At the r2SCAN level, In$_2$AlGaTeSe$_3$ (space group Cm, no. 8) shows a mean electron effective mass of 0.27 electron masses. At the Stillinger-Weber (force field) level, CdZn$_5$S$_4$Se$_2$ (space group P3m1, no. 156) shows an elastic constant C44 of 30.85 GPa, a Poisson's ratio (Hill average) of 0.317, a longitudinal speed of sound in a polycrystal of 5.198 km/s, a transverse speed of sound in a polycrystal of 2.693 km/s and an elastic Debye temperature of 322.2 K. At the PBEsol level, V2Al3 (space group C2/m) (-1% uniaxial strain along [001]) shows a volume of 14.2 Å³ per atom. At the PBEsol level, VCrIr$_3$Mn$_3$ (space group P$\bar{6}$m2, no. 187) (remark: without LO-TO splitting) shows a highest zone-center phonon frequency of 294 cm⁻¹. At the TASK level, KAuO$_2$ (potassium aurate) (space group C2/m, no. 12) shows a reflectance at 589 nm of 12.21 %, a refractive index at 589 nm of 2.074, an extinction coefficient at 589 nm of 0.001, a refractive index at 193 nm of 1.106 and an extinction coefficient at 193 nm of 0.446. According to HSE06, TiCu3 (space group Fm-3m) has a calculated band gap of 0.00 eV. According to r2SCAN, Mg$_2$ScPd$_2$ (space group C2/m, no. 12) (-0.8% [001] uniaxial strain) has a volume of 17.6 Å³ per atom. Experiment gives YIr (Pm-3m) a volume of 19.65 Å³/atom (diffraction). According to MACE-MPA-0 (machine-learned potential), YIr (space group P63/mmc) has a volume of 23.3 Å³ per atom. At the r2SCAN level, AuCdCuZn (space group F$\bar{4}$3m, no. 216) shows a volume of 15.6 Å³ per atom. According to SCAN0, Pb$_2$NiF$_6$ (space group P$\bar{3}$, no. 147) (with the lattice vectors of Sn$_2$NiF$_6$) has a largest spin moment on one atom of 1.829 μB. At the PBEsol level, NaRhS$_2$ (space group P$\bar{3}$m1, no. 164) shows a hole mass (harmonic mean over directions) of 1.287 m_e, a shear modulus (Hill average) of 37.22 GPa, a Young's modulus (Hill average) of 95.53 GPa, an elastic constant C11 of 153.7 GPa and an elastic constant C12 of 57.11 GPa. At the r2SCAN level, Ba$_3$Be$_3$As$_2$PH$_3$ (space group R3, no. 146) shows a hole mass (harmonic mean over directions) of 1.115 m_e, a highest zone-centre vibration of the computed cell of 1522 cm⁻¹ and an energy of mixing from BaBePH and BaBeAsH in the P3m1 structure of -0.166 meV/atom. At the HSEsol+SOC level, Ga$_2$TaNbO$_8$ (space group P2, no. 3) (remark: without LO-TO splitting) shows a highest zone-center phonon frequency of 862 cm⁻¹. According to r2SCAN, Si$_5$GeSn$_4$ (space group I$\bar{4}$m2, no. 119) (at a pressure of 4 GPa) has a volume of 24.7 Å³ per atom. At the HSE06 level, CsPbInCl$_6$ (space group P312, no. 149) shows a calculated smallest direct gap of 4.794 eV. According to r2SCAN, In$_2$Sc$_2$Zr (space group I4/mmm, no. 139) has a density of states within about 0.2 eV of the Fermi level of 1.020 states/eV per atom, a Drude plasma energy (mean over directions) of 3.794 eV, a Drude plasma energy (in the basal plane) of 4.420 eV, a Drude plasma energy (along c) of 2.028 eV, a resistivity times mean free path, ρλ (mean over directions) of 13.81 10⁻¹⁶ Ω m² and a resistivity times mean free path, ρλ (in the basal plane) of 10.30 10⁻¹⁶ Ω m². According to LDA, Be$_4$SeTe$_3$ (space group P$\bar{4}$m2, no. 115) (at a pressure of 2 GPa) has a calculated band gap of 1.62 eV. At the HSE06 level, ZrSc2Pt3Pd3In3 (space group Imm2) (+1% biaxial strain in the (100) plane) shows a calculated band gap of 0.00 eV. According to HSE06, Ti$_2$SnO$_6$ (space group P$\bar{3}$1m, no. 162) has a calculated smallest direct gap of 4.032 eV. According to r2SCAN, CdAl4P4Te (space group R3m) (+2% uniaxial strain along [11-20], other dimensions held) (remark: without LO-TO splitting) has a highest zone-center phonon frequency of 446 cm⁻¹. At the HLE17 level, HfTiNbGe (space group P4mm) (on the lattice of HfTiNbSn) shows a calculated band gap of 0.00 eV. According to PBEsol, Rb$_2$KTlCl$_4$ (space group P2/m, no. 10) has a volume of 33.0 Å³ per atom. At the HSE12s level, SnAgGe (space group F-43m) shows a density of states within about 0.2 eV of the Fermi level of 0.522 states/eV per atom. At the PBEsol level, LiYTe$_2$ (space group R$\bar{3}$m, no. 166) shows a calculated band gap of 0.74 eV.